Calculated properties

1. PdAu₂In [P3m1, no. 156]: DFT (r2SCAN) cell volume per atom 18.2 Å³ per atom
2. chalcopyrite CuGaS₂ [I4̄2d, no. 122]: vdW-DF3-opt2 cell volume per atom 18.7 Å³ per atom; vs observed: volume = 18.72 Å³/atom (diffraction)